Simulation summary

r²SCAN gives YP2 (P6/mmm) a density of states within about 0.2 eV of the Fermi level of 0.338 states/eV per atom and a mean Fermi velocity of 10.27 10⁵ m/s.
PET-OMat-S (machine-learned potential) gives orthorhombic AuBr3Cs3Rb (Amm2) a transverse speed of sound in a polycrystal of 1.144 km/s and an elastic Debye temperature of 103.7 K.
PET-MAD-S 1.6+D3(BJ) (machine-learned potential) predicts that trigonal ordered Cd0.625Hg0.375S (P3m1) (-1% (0001) biaxial strain) has a volume of 25.0 Å³/atom.
BEEF-vdW gives orthorhombic NbPt2 (Immm) a volume of 16.3 Å³/atom. When it is measured, the volume is 15.60 Å³/atom (diffraction).
HSE gives rhombohedral Mn3Si2W3 (R32) a computed band gap of 0.00 eV.
GGA-PBEsol gives rhombohedral AlB4N5 (R3m) a hole mass (harmonic mean over directions) of 0.977 m_e.
PET-MAD-S 1.6 (machine-learned potential) predicts that tetragonal ordered Cs0.5Rb0.5CaBi (P4mm) has a volume of 44.2 Å³/atom.
HSE gives cubic AuBaPSr (F-43m) (remark: without LO-TO splitting) a highest zone-center phonon of 141 cm-1.